Computed values

1. AgCuGa intermetallic [Cc, No. 9]: HSE06 D(E) averaged from about 0.2 eV below to about 0.2 eV above E_F 0.250 states/eV per atom
2. tin(IV) bromide [P-43m, No. 215]: PET-OMAD-S+D3(BJ) (machine-learned potential) volume 32 Å³ per atom; vs measured: SnBr4 (P21/c): volume 38.96 Å³/atom (diffraction)
3. wurtsalt ZnZrN2 [P3m1, No. 156], at 5 GPa: r2SCAN unit-cell parameter a 3.256 Å, length of lattice vector c 5.235 Å, theoretical density 6.379 g/cc, mean distance to the closest neighbouring atom 2.020 Å, distance from nitrogen to the closest atom in its first coordination shell 1.921 Å, longest N–neighbour distance in the first coordination sphere 2.318 Å
4. PdPt intermetallic [R-3m, No. 166]: PBEsol volume 15 Å³ per atom
5. GeCu [P63/mmc]: PBEsol E_form 0.0 eV/atom
6. rubidium cesium palladium carbide RbCsPdC2 [P3m1, No. 156]: PBEsol B_0 34 GPa
7. Cd2SeTe [I-42d, No. 122]: DD-RSH-CAM+SOC calculated band gap 1.5 eV
8. VRuFe4 [F-43m], on the lattice of TaRuFe4: r2SCAN (remark: doubtful) D(E) averaged from about 0.2 eV below to about 0.2 eV above E_F 1.139 states/eV per atom, spin polarisation in the vicinity of the Fermi level -71.34 %, largest on-site spin moment 2.805 μB
9. AgIn2S3I [Cm, No. 8]: MACE-MPA-0+D3(BJ) (machine-learned potential) volume 28 Å³ per atom
10. SnPt2S2Se4 [C2, No. 5]: optB86b-vdW (remark: doubtful) conduction-band effective mass 0.68 mₑ
11. LiAgAl2Se3Te [P1, No. 1]: PBEsol calculated minimum direct band gap 1.877 eV
12. titanium manganese germanide Ti7MnGe4 [C2/m, No. 12]: r2SCAN (remark: doubtful: the cell and its end members may not have kept one structure) mixing energy relative to Mn2Ge and Ti2Ge in the I4/mmm structure -24.32 meV atom⁻¹
13. ZrTiPdIn [P4mm]: PBEsol E_form -0.4 eV/atom
14. RbTlIn2Cl4 [P2/m]: SevenNet-0 (machine-learned potential) volume 34 Å³ per atom
15. molybdenum diphosphide [P-6m2, No. 187]: r2SCAN Γ-point frequency of the computational cell's topmost phonon branch 549.0 cm^-1
16. PdNiO2 [R-3m], +0.5% biaxial strain in the (0001) plane: r2SCAN+SOC D(E) averaged from about 0.2 eV below to about 0.2 eV above E_F 0.594 states/eV per atom, average electron speed at the Fermi level 3.043 10⁵ m/s, E(ε) − E(0) 0.552 meV atom⁻¹, average in-plane stress (σ_xx + σ_yy)/2 (tensile > 0) 1.641 GPa